formula  space group  system  method  remark  result  measured
orthorhombic Nb₆Cu₃Ag  Amm2  -  HSE06  -  formation energy per atom 0.07 eV per atom  -
orthorhombic CuGaSTe  I2₁2₁2₁  in the CuAlSTe lattice  r2SCAN  -  computed band gap 0.72 eV  -
cubic VRhSb  F4̄3m  under 5 GPa pressure  LDA  -  electronic density of states near the Fermi level (within about 0.2 eV) 0.868 states/eV per atom; Fermi velocity averaged over the Fermi surface 1.799 10⁵ m/s; degree of spin polarisation around E_F 96.63 %; largest on-site spin moment 1.006 Bohr magnetons  -
Zn3Al  I4/mmm  -  PET-OMat-S (machine-learned potential)  without LO-TO splitting  top zone-centre optical mode 215 cm⁻¹  -
monoclinic ordered Ba₁.₅Sr₀.₅GeSe₄  Pm  -  r2SCAN  -  ρ_calc 4.888 g/cm^3; average nearest-neighbor distance 2.609 Å; a 7.132 Å; length of lattice vector b 7.120 Å; c-axis length 9.001 Å; β (conventional cell) 108.4 degrees  -
Hg2GeTe4  I-42m  -  PBEsol  -  single-crystal elastic constant C13 21.64 GPa; single-crystal elastic constant C33 32.33 GPa; single-crystal elastic constant C44 18.76 GPa; Hill-averaged Poisson ratio 0.293; isotropic aggregate V_P 2.410 km/s; polycrystalline transverse sound velocity 1.303 km/s  -
orthorhombic PbGe₃Si  Imm2  -  r2SCAN  -  electronic density of states near the Fermi level (within about 0.2 eV) 0.060 states/eV per atom  -
orthorhombic ordered Na₀.₇₅Li₀.₂₅Cl  Imm2  -  PBEsol  -  harmonic mean of the directional hole effective masses 1.328 m₀; Hill shear modulus 5.74 GPa; Young's modulus E in the Hill approximation 15.81 GPa; highest Γ-point phonon frequency of the simulation cell 289.7 cm⁻¹; mixing energy relative to LiCl and NaCl in the P63/mmc structure 18.38 meV/atom; Hill-averaged Poisson ratio 0.377  -
Rb3Cd2Cl7  I4/mmm  -  optB88-vdW  without LO-TO splitting  top zone-centre optical mode 247 cm⁻¹  -
trigonal B₃GaP₄  P3m1  -  HSE06  -  Hill shear modulus 120.8 GPa; Young's modulus E in the Hill approximation 281.6 GPa; single-crystal elastic constant C11 307.5 GPa; single-crystal elastic constant C12 54.19 GPa; single-crystal elastic constant C13 35.90 GPa; single-crystal elastic constant C33 401.8 GPa  -
orthorhombic K₂TlCl₃  Immm  +1.5% equibiaxial strain in (100), other strain components zero  PBEsol  -  computed band gap 3.84 eV  -
2H-VS₂  -  -  rVV10  without LO-TO splitting  top zone-centre optical mode 404 cm⁻¹  VS2 (P-3m1): highest zone-centre phonon 390 cm⁻¹ (powder, 5 K, far-infrared absorption in a CsI pellet)